First-principles data

Compound; Symmetry; System; Theory; Remark; Magnetic moment per atom [μ_B/atom]; experiment
ReSSe3Ti; P3m1, No. 156; -; rVV10; -; 0.14; -
Al2Co3Ge; P4/mmm, No. 123; -; r²SCAN+SOC; -; 0.27; -
Se2VZn; P-4m2, No. 115; with the lattice vectors of VMnSe2; LDA; -; 0.00; -
Fe2In3Mn; P4/mmm, No. 123; -; TM; -; 1.31; -
Ni2O4Pb; Fd-3m, No. 227; -; PBEsol; -; 0.29; -
alpha-bismuth ferrite; -; -1.5% [0001] uniaxial strain, lateral dimensions fixed; mBJ; -; 0.00; BiFeO3 (perovskite): saturation moment per atom = 0.01 μB (in a saturating field, 5 K, weak ferromagnetism of canted antiferromagnet, epitaxial film, SQUID magnetometry)
CrGaMn2; Fm-3m, No. 225; -; r²SCAN+SOC; doubtful: the run may have ended in a false, metastable or unconverged electronic or spin state; 2.88; -
Fe3OPd; Pm-3m, No. 221; with the lattice vectors of Fe3PdN; optB86b-vdW+SOC; -; 1.57; -
CeCuGe; P6_3/mmc, No. 194; ε_biax = +1.6% in the (0001) plane; HSE06; -; 0.34; unstrained CeCuGe (P63/mmc): saturation moment per atom = 0.4 μB (powder, 4.2 K, magnetization to 35 T extrapolated to zero field)
Cr3Ir2PtZr6; Cmmm, No. 65; -; AM05; -; 0.22; -
AgCuMn2O4; P-6m2, No. 187; -; SCAN+rVV10; not the ground state; 1.00; -
Ni2Pt7; P-31m, No. 162; at p = 5 GPa; LDA; -; 0.34; -